HfPt3S8 (P-3m1), -1.5% biaxial strain in the (0001) plane; rVV10; lowest zone-center optical phonon frequency (negative if imaginary): 21.48 cm-1
rhombohedral AlBa2Ga (#160), +3% biaxial strain in the (0001) plane; DFT (r2SCAN); ε⊥ (normal to the (0001) plane): -0.531 %
AlB3SbAs3 (Pm); DFT (PBEsol) (remark: without LO-TO splitting); highest optical phonon frequency at Γ: 651 cm-1
NaLiAu2Pb2Te4 (P2), -2% uniaxial strain along [100]; DFT (r2SCAN); calculated min. direct gap: 1.732 eV
trigonal AlBGa2P4 (#156), -1.5% biaxial strain in the (10-10) plane; PET-MAD-S 1.6 (machine-learned potential) (remark: without LO-TO splitting); highest optical phonon frequency at Γ: 715 cm-1
orthorhombic CaGeMg (#62), on the lattice of CaMgSi; DFT (PBEsol); calculated band gap: 0.00 eV
trigonal scandium oxysulphide (#164); TASK; hole effective mass (harmonic mean over directions): 0.759 m_0
rhombohedral gallium monosulfide (#166); DFT (LDA); average volume per atom: 20.6 A^3/atom [experiment: GaS (P63/mmc): volume 21.57 Å³/atom (diffraction)]